| Formula | Symmetry | System | experiment | Method | Result |
|---|---|---|---|---|---|
| potassium tin hafnium selenide (K2SnHfSe4) | Imma | - | - | GGA-PBEsol | energy of formation -1.09 eV per atom |
| magnesium tin oxide (MgSnO3) | P4mm | - | - | GW (G₀W₀@PBE) | calculated smallest direct gap 2.722 eV |
| C18H12N4 | P-1 | at 1.5 GPa | C18H12N4 (P-1): a = 6.389, b = 7.608, c = 8.311 Å (single crystal, 295 K, single-crystal X-ray diffraction, on the paper's own axes) | HSE06+D3 | lattice constant a 6.283 Å; lattice constant b 7.219 Å; lattice constant c 7.820 Å; density 1.426 g/cm³; mean distance to the nearest neighbour 1.138 Å; shortest distance from H to its first shell of neighbours 1.080 Å |
| BiV2F9 | P321 | - | - | r²SCAN | energy of formation -3.02 eV per atom |